Within PBE+D3(BJ), ordered Cd0.5Zn0.5S (space group Pm) is found to have a reciprocal of the direction-averaged inverse hole effective mass of 0.372 mₑ.
Within r²SCAN, Mg2SnS3 (space group Immm) is found to have an enthalpy of formation of -1.2 eV per atom.
Within DFT-LDA, TaGa3 (space group I4/mmm) (+2% (001) biaxial strain) is found to have a N(E) within ~0.2 eV of E_F of 0.214 states/eV per atom, a strain-induced change in total energy of 12.23 meV per atom and a mean biaxial stress (tension positive) of 6.281 GPa.
Within GGA-PBE, Sn2GeSiO8 (space group Cmm2) (+3% (010) biaxial strain) is found to have a largest Ge–ligand distance in the first coordination shell of 2.067 angstrom and a (010) out-of-plane strain of -1.016 %.
Within rigid-ion Morse (force field), MgZnO2 (space group Cm) (+1% biaxial strain in the (010) plane) is found to have an atomic volume of 12 A^3/atom.
Within GGA-PBEsol, a 2D sheet of MoS2 (molybdenum disulphide) is found to have an electron affinity χ of 4.1 eV.
Ti2S3Se (space group P3m1) was studied in GGA-PBE (remark: doubtful: it includes the strain energy of another functional's geometry), where its enthalpy of formation equals -1.3 eV per atom.
Within PBEsol0, TiO2 (space group P3221) (+1.5% biaxial strain in the (0001) plane, other dimensions held) is found to have a calculated electronic band gap of 5.6 eV. Experimentally, unstrained TiO2 (tetragonal) has a band gap of 3.1 eV.
orthorhombic zinc germanium nitride (space group Pna2_1) was studied in GGA-PBE, where its atomic volume equals 12 A^3/atom. Experiment gives it a volume of 11.40 Å³/atom (diffraction).
CaZn5O6 (space group R3) was studied in rigid-ion Morse (force field), where its atomic volume equals 12 A^3/atom.
Within GGA-PBE, SrCu2O2 (space group I41/amd) (+2% biaxial strain in the (110) plane) is found to have an atomic volume of 15 A^3/atom.
Within GGA-PBEsol, Au2Cu2InAl (space group P-6m2) (remark: doubtful: it includes the strain energy of another functional's geometry) is found to have an enthalpy of formation of -0.1 eV per atom.